## monoclinic CdZn₅S₄TeSe in No. 8
Stillinger-Weber (force field) results
V/N: 22.6 Å3/atom

## monoclinic ordered ZrSi₁.₅Ge₀.₅ in No. 6
r²SCAN results
density of states within about 0.4 eV of the Fermi energy: 0.231 states/eV per atom

## SnPb2Ge3 in I-4m2, neutral Pb vacancy, 30-atom cell, from the pure elements
MACE-MPA-0 (machine-learned potential) results
E_f: 0.96 eV

## CoNiSi4 in P4/mmm, Ag substituting for Ni, 1 in 4
RPBE results
density of states within about 0.4 eV of the Fermi energy: 0.201 states/eV per atom

## B20 CoGe in P213, (001) surface, 13.9 Å film
PBE results
workfunction: 4.51 eV

## hexagonal BaZnBO₃F in No. 174, neutral point defect V_{F}, cell size N_atoms = 28
PBE results
net magnetic moment of the simulation cell (spin only): 1 μ_B
largest local magnetic moment (spin contribution): 0.102 μ_B

## monoclinic Sn₄Si₄C₅Ge₃ in No. 6, neutral point defect Ge_{Si} (site 2 of 4), 32-atom cell, chemical potentials of the pure elements
SevenNet-l3i5 (machine-learned potential) results
E_f: 0.74 eV

## Nb2O5 in Pmmn, (010) surface, 6.4 Å film
LDA results
theoretical band gap Eg: 1.77 eV
experiment: bulk Nb2O5 (amorphous): band gap 3.4 eV

## Cu2NCl in C2
PBEsol results
heat of formation: 0.17 eV per atom

## CsCl-type IrGa in Pm-3m, (110) surface, 10.8 Å film
PBE results
theoretical band gap Eg: 0.00 eV

## rock-salt LiBr in Fm-3m
SCAN results
V/N: 20.6 Å3/atom
experiment: volume 20.81 Å³/atom (diffraction)

## monoclinic Co-Cu compound CoCu₄ in No. 12, (100) face, thickness t = 3.6 Å
MEAM (force field) results
surface energy: 1.45 J/m²

## MoSi2-type FeAl₂ in No. 139
PBEsol results
length of lattice vector a: 2.984 angstrom
lattice constant c: 8.465 angstrom
D_calc: 4.837 g/cm³
mean nearest-neighbor separation: 2.477 angstrom
min. internuclear distance: 2.477 angstrom
experiment: a = 3.031, c = 8.496 Å (powder XRD)

## trigonal InGa₅P₃As₃ in No. 157
PBE results
theoretical band gap Eg: 0.36 eV

## zinc-blende InP, neutral point defect Inᵢ, cell size N_atoms = 32
PBEsol results
largest displacement magnitude among host-lattice atoms: 0.133 angstrom

## tetragonal calcium copper oxide CaCuO₂ in No. 123, neutral point defect V_{O}, cell size N_atoms = 32
vdW-DF2 results
density of states within about 0.4 eV of the Fermi energy: 0.169 states/eV per atom

## rhombohedral ordered Ga₀.₅Al₁.₅O₃ in No. 146, point defect Si_{Al} (site 3 of 3), substituted fraction x = 1/12
PBEsol results
length of lattice vector a: 4.851 angstrom
lattice constant c: 13.16 angstrom
average distance from the dopant site to its 6 nearest neighbors: 1.828 angstrom
volume change per atom: 1.099 %

## monoclinic ordered In₀.₈Ga₀.₂As in No. 8, neutral point defect V_{As} (next to 1 Ga and 3 In), 30-atom cell, chemical potentials of the pure elements
PBE results
E_f: 2.45 eV

## orthorhombic Si₅CGe₄ in No. 44
PET-OMat-S (machine-learned potential) results
V/N: 19.0 Å3/atom

## In2GaAl2P5 in R3m, (11-20) surface, 8.0 Å film
PBEsol results
theoretical Eg^dir: 1.623 eV

## monoclinic Ga₂Al₃P₂As₃ in No. 8, neutral point defect V_{As} (site 2 of 3), cell size N_atoms = 30
HSE06@PBE results
theoretical maximum bandgap in the neighbourhood of the Fermi energy: 1.012 eV
theoretical HOMO-LUMO energy gap ΔEHL: 0.477 eV
net magnetic moment of the simulation cell (spin only): 1 μ_B
largest local magnetic moment (spin contribution): 0.157 μ_B

## trigonal ordered Ge₀.₄₃₇₅Si₀.₅₆₂₅ in No. 156, point defect P_{Si} (site 4 of 9), substituted fraction x = 1/27
LAK results
remark: doubtful: it includes the strain energy of another functional's geometry
substitution energy: 0.73 eV

## trigonal Ti₂HfCN₂ in No. 156
revTPSS results
density of states within about 0.4 eV of the Fermi energy: 0.353 states/eV per atom

## tetragonal Na-Bi compound NaBi in No. 123
PBEsol results
density of states within about 0.2 eV of the Fermi energy: 0.378 states/eV per atom
mean Fermi speed: 10.21 10⁵ m/s

## trigonal ReSSe in No. 164, 2D sheet, layer count 4
optB88-vdW results
theoretical band gap Eg: 0.00 eV
experiment: bulk ReSSe (alloy, P-1): optical gap 1.39 eV (exciton peak in optical absorption)

## rhombohedral CaCN₂ in No. 166, neutral point defect Cuᵢ, cell size N_atoms = 52
r²SCAN results
theoretical maximum bandgap in the neighbourhood of the Fermi energy: 1.977 eV
theoretical HOMO-LUMO energy gap ΔEHL: 0.482 eV

## cubic ReSTe in No. 216
PBE results
remark: doubtful: it includes the strain energy of another functional's geometry
heat of formation: -0.38 eV per atom

## NiZnSb in F-43m
PBE results
density of states within about 0.4 eV of the Fermi energy: 0.372 states/eV per atom

## wurtzite InSb in P63mc
PBE results
heat of formation: -0.11 eV per atom
experiment: InSb (F-43m): formation enthalpy -31 kJ/mol (298 K, thermochemical tables)

## vacancy-ordered double perovskite Cs₂WCl₆ in No. 225, (110) face, thickness t = 14.3 Å
r²SCAN results
mean nearest-neighbor separation: 2.647 angstrom
extent of the slab's atomic coordinates along the surface normal: 14.16 angstrom
min. internuclear distance: 2.356 angstrom

## trigonal ordered Ge₀.₂₅Si₀.₇₅ in No. 156, (112̄0) face, hydrogen-terminated film, 15.6 Å thick
PBE results
surface energy referenced to the bulk and molecular H₂: 0.175 J/m²

## trigonal ordered Sc₀.₅In₀.₅N in No. 156
PBEsol results
heat of formation: -0.87 eV per atom